Task: estimate the HSE06 result for orthorhombic BaSc2F8 (No. 38).
Answer: calculated lowest direct bandgap 8.64 eV

Task: estimate the r2SCAN+rVV10 result for monoclinic thallium(I) tellurite (No. 14).
Answer: calculated lowest direct bandgap 2.61 eV

Q: What does HSE06 give for GaGeSe (R-3m)?
A: The calculated lowest direct bandgap is 0.85 eV.

Task: estimate the HSE06 result for hexagonal K2Mo4O13 (No. 168).
Answer: calculated lowest direct bandgap 3.67 eV

Q: What does HSE06 give for triclinic magnesium fluoroborate (No. 1)?
A: The calculated lowest direct bandgap is 10.84 eV.

Q: What does HSE06 give for orthorhombic lithium alanate (No. 65)?
A: The calculated lowest direct bandgap is 4.97 eV.

Q: What does HSE06 give for Na2LiSbSe3 (P212121)?
A: The calculated lowest direct bandgap is 2.73 eV.

Q: What does r2SCAN+D4 give for rhombohedral (NO2)H3F4 (No. 146)?
A: The calculated lowest direct bandgap is 4.07 eV.

Task: estimate the r2SCAN result for Ba(SCN)2 (C2/m).
Answer: calculated lowest direct bandgap 4.13 eV

Q: What does HSE06 give for orthorhombic indium monoiodide (No. 63)?
A: The calculated lowest direct bandgap is 1.68 eV.

Task: estimate the HSE06 result for orthorhombic zinc phosphinate (No. 51).
Answer: calculated lowest direct bandgap 6.01 eV

Task: estimate the r2SCAN+U result for rutile manganous fluoride.
Answer: calculated lowest direct bandgap 3.69 eV
In experiments on it, the band gap is 9.0 eV (rutile).

Task: estimate the HSE06 result for rhombohedral barium tellurite (No. 161).
Answer: calculated lowest direct bandgap 3.92 eV
When BaTeO3 (P21/m) is measured, the smallest direct gap is 3.8 eV (powder, diffuse reflectance).

Task: estimate the HSE06 result for rhombohedral BNT (No. 146).
Answer: calculated lowest direct bandgap 4.14 eV
In experiments on Na0.5Bi0.5TiO3 (alloy, R3c), the optical gap is 3.03 eV (ceramic, direct-gap Tauc plot, UV-visible Tauc plot).

Q: What does HSE06 give for K3SbS4 (I-43m)?
A: The calculated lowest direct bandgap is 3.44 eV.

Q: What does HSE06 give for cubic perovskite cesium trifluorostannate?
A: The calculated lowest direct bandgap is 2.20 eV.

Q: What does HSE06 give for Sr2MgH6 (P-3m1)?
A: The calculated lowest direct bandgap is 4.14 eV.

Task: estimate the HSE06 result for monoclinic RbZn(SO4)Cl (No. 14).
Answer: calculated lowest direct bandgap 6.59 eV

Task: estimate the HSE06 result for rhombohedral LiBiTi2O6 (No. 146).
Answer: calculated lowest direct bandgap 4.22 eV, density 5.93 g/cm3 and E_compound − E_competing phases 62 meV/atom

Q: What does HSE06 give for tetragonal LiCa2ScO4 (No. 139)?
A: The calculated lowest direct bandgap is 5.47 eV.

Task: estimate the r2SCAN result for monoclinic aluminium tribromide (No. 12).
Answer: calculated lowest direct bandgap 4.43 eV

Q: What does r2SCAN give for rhombohedral Si2B3P3 (No. 160)?
A: The calculated lowest direct bandgap is 0.38 eV.

Task: estimate the r2SCAN+rVV10 result for orthorhombic ZrSnO3 (No. 62).
Answer: calculated lowest direct bandgap 2.72 eV

Q: What does r2SCAN give for tetragonal Nd2TiO2N2 (No. 129) (non-spin-polarized) (remark: 4f levels left out)?
A: The calculated lowest direct bandgap is 0.93 eV.

Task: estimate the HSE06 result for rhombohedral Ag2IrNbS4 (No. 160).
Answer: calculated lowest direct bandgap 1.50 eV

Task: estimate the HSE06 result for BiCl3 (R32).
Answer: calculated lowest direct bandgap 3.26 eV

Task: estimate the HSE06 result for NaNbOF4 (Cc).
Answer: calculated lowest direct bandgap 6.20 eV

Task: estimate the HSE06 result for hexagonal hydridosilsesquioxane (No. 183).
Answer: calculated lowest direct bandgap 8.06 eV

Task: estimate the r2SCAN result for Ca3FeAs3 (Pnma).
Answer: calculated lowest direct bandgap 0.71 eV

Task: estimate the r2SCAN+rVV10 result for rhombohedral cesium strontium iodide (No. 167).
Answer: calculated lowest direct bandgap 4.38 eV

Task: estimate the HSE06 result for Lu2O2Te (I4/mmm).
Answer: calculated lowest direct bandgap 2.88 eV

Task: estimate the HSE06 result for LiYS2 (R-3m).
Answer: calculated lowest direct bandgap 4.01 eV